rev-vdW-DF2 gives an atomically thin sheet of ordered SnS₀.₂₅Se₀.₅Te₀.₂₅ (space group Pm) (2 layers thick) an average nearest-neighbor distance of 2.765 Å, a vertical height h between the lowest and highest atoms of 20.16 Å and an avg. interlayer spacing of 11.62 Å. PBE predicts that TiWN (space group P3m1) has a density of electronic states g(E) within roughly 0.2 eV on either side of the Fermi level of 0.428 states/eV per atom and an average vF of 5.204 10⁵ m/s. PBE predicts that CoPtAuCu(110) surface (space group Pmm2) (thickness t = 6.7 Å) has a surface formation energy of 1.3 J m⁻². SevenNet-l3i5 (machine-learned potential) predicts that a neutral nitrogen interstitial in TiCrC₂ (space group R-3m) (relative to the pure elements, supercell of 28 atoms) has an E_form of 2.8 eV. PET-OMat-S (machine-learned potential) predicts that SiC (space group Ama2) has an atomic volume of 11 Å³/atom. When SiC (27-layer polytype, R3m) is measured, the volume is 10.34 Å³/atom (diffraction). PBEsol0 predicts that ordered Ga₀.₂₅In₀.₇₅Sb₀.₅As₀.₅ (space group Pmm2) (remark: doubtful: it includes the strain energy of another functional's geometry) has a formation energy referenced to the Pmm2 phases of GaIn₃As₄ and GaIn₃Sb₄ of 19.71 meV atom⁻¹. PBEsol gives In₂NSb(11-20) surface (space group R3m) (thickness t = 5.8 Å) an average nearest-neighbor distance of 2.303 Å, a distance between the top and bottom atomic planes of the slab of 5.060 Å and a minimum atomic pair distance r_min of 2.082 Å. HSE06@PBE gives ordered GeS₀.₅Te₀.₅(010) surface (space group Cm) (thickness t = 6.0 Å) a calculated band gap of 1.0 eV. PBEsol predicts that Nb2CuAl (space group Pmmm) (under +1% of biaxial strain in the (001) plane ({100} on the underlying tetragonal axes)) has a lattice parameter along the a axis of 2.851 Å, a b-axis length of 4.031 Å and a unit cell dimension c of 5.425 Å. PW91 predicts that ordered In₀.₅Ga₀.₅P₀.₂₅As₀.₇₅(010) surface (space group Cm) (thickness t = 6.2 Å) has a calculated smallest valence-to-conduction band gap at the same k-point of 0.640 eV. PBE gives MoAl₁₂ (space group Im-3) a density of electronic states g(E) within roughly 0.4 eV on either side of the Fermi level of 0.335 states/eV per atom. WC predicts that a nitrogen substitutional on oxygen (site 4 of 4) in ordered Ba₀.₅Sr₀.₅TiO₃ (space group P4mm) (16.7% N doping) has a net μ_spin per cell of 1 μB and a highest spin moment of any atom of 0.536 μB.